Experiment gives HfC (phase not stated) a mean surface energy of 2.13 J/m² (1723 K, multiphase equilibrium). According to PET-OMat-S (machine-learned potential), the (110) surface of rock-salt HfC (space group Fm-3m) (4.9 Å film) has a surface energy of 3.52 J/m2.
As measured, ZnO (P63mc) has a shear modulus of 47 GPa and a Young's modulus of 123.6 GPa (single crystal, 298 K). According to PET-MAD-S 1.6 (machine-learned potential), zinc-blende ZnO has a shear modulus (Hill average) of 39.55 GPa, a Young's modulus (Hill average) of 108.9 GPa, an elastic constant C11 of 170.9 GPa, an elastic constant C12 of 135.6 GPa and an elastic constant C44 of 67.17 GPa.
Experiment gives AlN (F-43m) a smallest direct gap of 5.93 eV (film, spectroscopic ellipsometry). At the DFT (PBE) level, the layered hexagonal aluminum nitride (0001) surface (10.4 Å film) shows a calculated smallest direct gap of 3.448 eV.
According to DFT (PBEsol), the (11-20) face of cadmium zinc telluride CdZnTe₂ (space group P3m1, trigonal) (6.6 Å film) has a surface energy of 0.26 J/m2.
According to DFT (PBE), the (10-11) face of magnesium phosphide (Mg₃P₂) (space group P-3m1, trigonal) (12.5 Å film) has an ionization energy of 5.53 eV.
According to SevenNet-0 (machine-learned potential), In5Al2As5Sb2 (space group R3m) has a shear modulus (Hill average) of 16.48 GPa, a Young's modulus (Hill average) of 43.99 GPa, an elastic constant C11 of 67.14 GPa, an elastic constant C12 of 32.97 GPa, an elastic constant C13 of 31.79 GPa and an elastic constant C33 of 72.47 GPa.
At the hybrid DFT (HSE06) level, HgZnSeTe (space group R3m, rhombohedral) shows a calculated band gap of 0.64 eV.
At the DFT (PBEsol) level, a neutral Zr vacancy in ScZrCu2 (space group P4/mmm) (32-atom cell) shows a density of states within about 0.4 eV of the Fermi level of 0.972 states/eV per atom.
According to PBE+D3(BJ), the neutral v_N defect (site 4 of 8) in SiGe₅N₈ (space group Pm, monoclinic) (28-atom cell, from the pure elements) (remark: doubtful: it includes the strain energy of another functional's geometry) has a defect formation energy of 2.63 eV.
According to hybrid DFT (HSE06), SnSi4C5 (space group R3m) has a calculated widest gap near the Fermi level of 1.560 eV and a calculated gap between filled and empty levels of 1.560 eV.
At the SCAN level, Ga substituting for Al in B2 NiAl (space group Pm-3m) (12.5% Ga) shows a density of states within about 0.4 eV of the Fermi level of 0.433 states/eV per atom.
According to r2SCAN+D3(BJ), TiBr₃Cl (space group C2, monoclinic) has a hole mass (harmonic mean over directions) of 1.092 m_e and an energy of mixing from TiCl4 and TiBr4 in the C2/c structure of 3.235 meV/atom.
According to DFT (PBEsol), the wurtzite indium nitride (10-10) surface (space group P6₃mc, hexagonal) (12.3 Å film) has a surface energy of 1.37 J/m2.
At the DFT (PBE) level, a sheet of W2MoS6 (space group Cm) (2 layers) (remark: doubtful) shows an ionization energy of 5.26 eV.
At the DFT (PBEsol) level, the B20 cobalt monogermanide (001) surface (space group P2₁3, cubic) (6.9 Å film) shows a surface energy of 1.60 J/m2.
As measured, WS2 (R3m) has an ionisation energy of 5.74 eV (film, 1 layer). According to DFT-LDA, a two-dimensional (2D) nanosheet of tungsten disulfide (WS₂) (space group P6₃/mmc, hexagonal) (2 layers) has an ionization energy of 5.50 eV.
According to DFT (PBE), the TiSiGe (110) surface (space group F222, orthorhombic) (6.4 Å film) has a density of states within about 0.2 eV of the Fermi level of 0.485 states/eV per atom.
At the LAK level, the In-Bi compound In₇Bi (space group P-6m2, hexagonal) (remark: doubtful: it includes the strain energy of another functional's geometry) shows an energy of formation of 0.12 eV/atom.
According to DFT (PBEsol), the CoRuGeSi (110) surface (space group P4mm, tetragonal) (6.6 Å film) has a mean distance to the nearest neighbour of 2.345 Å, a distance between the film's outermost nuclei of 4.843 Å and a shortest distance between two atoms of 2.215 Å.
According to DFT-LDA, Pb2SSe (space group Pmm2) has a calculated gap between filled and empty levels of 0.077 eV.
At the DFT (r2SCAN) level, the (010) face of titanium molybdenum nitride TiMo₃N₂ (space group Imm2, orthorhombic) (4.2 Å film) shows a work function of 3.85 eV.
According to DFT (PBEsol), LiFe6Si3Ge (space group R3m) has a volume of 11.7 Å³/atom.
At the DFT-LDA level, a (0001)-oriented film of Rb-Bi compound Rb₃Bi (about 12 Å thick, with K for the outermost Rb) shows an ionization energy of 2.60 eV.
According to DFT (r2SCAN), the neutral Oᵢ defect in copper gallium sulfide (CuGaS₂) (space group R-3m, rhombohedral) (28-atom cell, from the pure elements) has a defect formation energy of -1.01 eV.
According to DFT (PBE), the neutral v_Nb defect in WC-type niobium nitride (space group P-6m2, hexagonal) (36-atom cell) has a mean outward shift of the defect site's first shell of neighbours of 0.114 Å and a largest shift of a host atom of 0.162 Å.
According to PET-OMAD-S (machine-learned potential), a neutral Se-on-S antisite (next to 3 Ta) in TaMoS2Se2 (space group P3m1) (24-atom cell, from the pure elements) (remark: doubtful: it includes the strain energy of another functional's geometry) has a defect formation energy of 0.54 eV.
According to DFT (PBEsol), the WMoGeSi₃ (010) surface (space group Amm2, orthorhombic) (6.8 Å film) has a work function of 4.37 eV.
At the SevenNet-0 (machine-learned potential) level, In₃Ga₃As₂PSb₃ (space group Pm, monoclinic) shows a bulk modulus of 42 GPa.
According to hybrid DFT (HSE06), the (11-20) surface of Al2NP (space group R3m) (6.9 Å film) has a calculated smallest direct gap of 2.221 eV.
According to MACE-MPA-0+D3(BJ) (machine-learned potential), Sn₄Se₃S₅ (space group Cm, monoclinic) has a shear modulus (Hill average) of 22.80 GPa, a Young's modulus (Hill average) of 56.27 GPa and a Poisson's ratio (Hill average) of 0.234.
At the r2SCAN+D3(BJ)-ATM level, the Zr_Th defect in thorium osmium boride ThOs₂B₂ (space group Fddd, orthorhombic) (1 in 6) (remark: doubtful: it includes the strain energy of another functional's geometry) shows a substitution energy of 1.21 eV.
At the DFT (r2SCAN) level, a two-dimensional (2D) nanosheet of BiSbS₃ (space group P2₁/m, monoclinic) (2 layers) shows a mean electron mass of 0.18 m_e.